Calculated properties

DFT (r2SCAN) predicts that Mg4SnGe (space group P4/mmm) has an E_f of -0.27 eV per atom. HSE06@PBE predicts that sodium germanate (Na₂GeO₃) (space group Cmc2₁) ((001) biaxial strain, ε = +0.75%) has a calculated bandgap energy of 4.80 eV. DFT-PBE gives a sheet of CaCdCl4 (+1.5% uniaxial strain in its plane, at right angles to a shortest lattice vector) an E_vac − E_CBM of 4.01 eV. DFT (r2SCAN) gives TiGeSi₂O₈ (space group Immm) a cell length a of 5.593 Å, a unit cell dimension b of 6.122 Å, a unit cell dimension c of 6.198 Å, a crystal density of 4.768 g/cm^3, an average nearest-neighbor distance of 1.812 Å and a shortest O–X distance (X in the first shell) of 1.790 Å. DFT-PBE gives sodium niobate (NaNbO₃) (space group Pm) (remark: doubtful: it includes the strain energy of another functional's geometry) a ΔE relative to Pm-3m of -9.24 meV atom⁻¹. hybrid DFT (HSE06) gives Mg2CdHg3O6 (space group R3) a calculated bandgap energy of 0.73 eV. DFT-PBEsol predicts that TiPtSi2 (space group Pm) has an average DOS within approximately ±0.4 eV of the Fermi level of 0.601 states/eV per atom. DFT (r2SCAN) predicts that the titanium niobium nitride Ti₄NbN₅ (space group R-3m) (under uniaxial strain of +0.8% in the [0001] direction) has an average DOS within approximately ±0.2 eV of the Fermi level of 0.426 states/eV per atom, a total energy per atom referenced to zero strain of 0.622 meV atom⁻¹ and a σ_uniaxial (tensile > 0) of 2.908 GPa. DFT (LDA) predicts that zinc-blende gallium nitride (space group F-43m) (under uniaxial strain of +0.8% in the [001] direction) has a volume per atom of 11.3 Å^3/atom. When unstrained GaN (P63mc) is measured, the volume is 11.52 Å³/atom (diffraction). DFT-PBE gives GaAlN2 (space group P3m1) (-2% biaxial strain in the (0001) plane) an out-of-plane strain normal to (0001) of 0.947 %. DFT-PBEsol gives the niobium molybdenum nitride NbMoN₂ (space group Imm2) ((001) biaxial strain, ε = -1.5%) an average DOS within approximately ±0.2 eV of the Fermi level of 0.357 states/eV per atom, a total energy per atom referenced to zero strain of 12.04 meV atom⁻¹ and an average in-plane stress (tensile positive) of -12.55 GPa. SevenNet-0 (machine-learned potential) predicts that SnGeSi₄O₁₂ (space group C2) has a volume per atom of 14.3 Å^3/atom. DFT-PBE predicts that Ba3Ti2SnO9 (space group Cm) (on the lattice of Pb3Ti2SnO9) has an average nearest-neighbor distance of 2.068 Å and an average of the 8 shortest interatomic distances from the Ba site of 2.771 Å. DFT-PBE gives Pb2SnTiO6 (space group P4/mmm) (at 6 GPa) a volume per atom of 13.0 Å^3/atom. PET-OMAD-S (machine-learned potential) predicts that indium bismuthide (InBi) (space group P4/nmm) ((001) biaxial strain, ε = +1%) has a total energy per atom referenced to zero strain of 0.952 meV atom⁻¹ and an average in-plane stress (tensile positive) of 0.561 GPa. DFT (r2SCAN) predicts that scandium bismuthide (ScBi) (space group Fm-3m) (at a pressure of 16 GPa) has an average DOS within approximately ±0.2 eV of the Fermi level of 0.155 states/eV per atom and a mean Fermi speed of 7.580 10⁵ m/s. DFT (LDA) gives Pd5Ge2Si3 (space group C2/m) (remark: doubtful: it includes the strain energy of another functional's geometry) an E_f of -0.40 eV per atom. DFT-PBE predicts that the tantalum titanium silicide TaTiSi₂ (space group Cmmm) has an E_f of -0.38 eV per atom. DFT-PBE gives the indium aluminum phosphide In₂AlP₃ (space group P3m1) a volume per atom of 24.8 Å^3/atom. DFT (LDA) predicts that the niobium vanadium nitride Nb₂VN₃ (space group P-6m2) ((0001) biaxial strain, ε = +3.6%) has an average DOS within approximately ±0.4 eV of the Fermi level of 0.277 states/eV per atom. DFT-PBEsol predicts that the barium strontium hafnium oxide BaSrHf₂O₆ (space group P4/mmm) (under biaxial strain of +2% in the (001) plane, other dimensions fixed) has a conduction-band effective mass of 0.50 mₑ. DFT-PBE gives the Nb-Mo compound NbMo (space group Pm-3m) (at the lattice parameters of TaNb) an average DOS within approximately ±0.2 eV of the Fermi level of 0.687 states/eV per atom and a mean Fermi speed of 7.216 10⁵ m/s. BLYP gives IGZO (InGaZnO₄) (space group R3m) (under uniaxial strain of -1.2% in the [0001] direction) a volume per atom of 12.6 Å^3/atom. DFT-PBE gives magnesium niobate (MgNb₂O₆) (space group Cmmm) a crystal density of 4.813 g/cm^3, an average nearest-neighbor distance of 1.959 Å, a cell length a of 6.653 Å, a unit cell dimension b of 6.801 Å and a unit cell dimension c of 9.335 Å. Experiment gives MgNb2O6 (columbite, Pbcn) a density of 5.04 g/cm³.